Calculated properties

PET-OMat-S+D3(BJ) (machine-learned potential) run on Ga2TeSe (space group P-6m2), ε_biax = +2.4% in the (0001) plane (remark: without LO-TO splitting) finished: highest phonon wavenumber at q = 0 (without LO–TO splitting) = 281 cm⁻¹
revTPSS run on diamond cubic Si (space group Fd-3m) (remark: without LO-TO splitting) finished: highest phonon wavenumber at q = 0 (without LO–TO splitting) = 510 cm⁻¹; vs measured: highest zone-centre phonon = 521 cm⁻¹ (diamond, Raman scattering)
DFT-PBE run on Cu2InScO4 (space group P-3m1), constrained to the Cu2InAlO4 lattice (remark: without LO-TO splitting) finished: highest phonon wavenumber at q = 0 (without LO–TO splitting) = 770 cm⁻¹
DFT-PBEsol run on SnGe2C3 (space group Imm2), constrained to the SnSi2C3 lattice (remark: without LO-TO splitting) finished: highest phonon wavenumber at q = 0 (without LO–TO splitting) = 824 cm⁻¹
DFT-PBEsol run on CuH (space group P63mc), +2% biaxial strain in the (10-10) plane, other dimensions held (remark: without LO-TO splitting) finished: highest phonon wavenumber at q = 0 (without LO–TO splitting) = 1137 cm⁻¹
PET-MAD-S 1.6 (machine-learned potential) run on TaVN2 (space group Pmm2) (remark: without LO-TO splitting) finished: highest phonon wavenumber at q = 0 (without LO–TO splitting) = 667 cm⁻¹
DFT-PBE run on InAlO3 (space group R3c) (remark: without LO-TO splitting) finished: highest phonon wavenumber at q = 0 (without LO–TO splitting) = 656 cm⁻¹
PET-OMat-S+D3(BJ) (machine-learned potential) run on anatase TiO2 (space group I41/amd), -1% uniaxial strain along [110] (remark: without LO-TO splitting) finished: highest phonon wavenumber at q = 0 (without LO–TO splitting) = 629 cm⁻¹; vs measured: unstrained TiO2 (anatase, I41/amd): highest zone-centre phonon = 639 cm⁻¹ (powder, Raman)
r2SCAN+rVV10 run on SnMoS4 (space group P-6m2) (remark: without LO-TO splitting) finished: highest phonon wavenumber at q = 0 (without LO–TO splitting) = 433 cm⁻¹
MACE-MPA-0 (machine-learned potential) run on Bi2AlFeO6 (space group R3) (remark: not the ground state; without LO-TO splitting) finished: highest phonon wavenumber at q = 0 (without LO–TO splitting) = 616 cm⁻¹
DFT-PBEsol run on B1 NbC, ε_biax = +2.4% in the (001) plane (remark: without LO-TO splitting) finished: highest phonon wavenumber at q = 0 (without LO–TO splitting) = 565 cm⁻¹; vs measured: unstrained NbC (Fm-3m): zone-centre TO phonon = 17 THz (zone-centre optical mode, TO and LO not distinguished)
DFT-PBE run on Mg2SSe (space group P3m1) (remark: without LO-TO splitting) finished: highest phonon wavenumber at q = 0 (without LO–TO splitting) = 323 cm⁻¹
MACE-MPA-0 (machine-learned potential) run on Li2RhGaO4 (space group P-3m1) (remark: without LO-TO splitting) finished: highest phonon wavenumber at q = 0 (without LO–TO splitting) = 818 cm⁻¹
PET-OMat-S (machine-learned potential) run on RuPtAg2Al8 (space group C2) (remark: without LO-TO splitting) finished: highest phonon wavenumber at q = 0 (without LO–TO splitting) = 318 cm⁻¹
PET-OMat-S (machine-learned potential) run on MnCu7Sb4 (space group Amm2) (remark: without LO-TO splitting) finished: highest phonon wavenumber at q = 0 (without LO–TO splitting) = 227 cm⁻¹
MACE-MPA-0 (machine-learned potential) run on Pb2ZrTiO6 (space group Fm-3m) (remark: without LO-TO splitting) finished: highest phonon wavenumber at q = 0 (without LO–TO splitting) = 780 cm⁻¹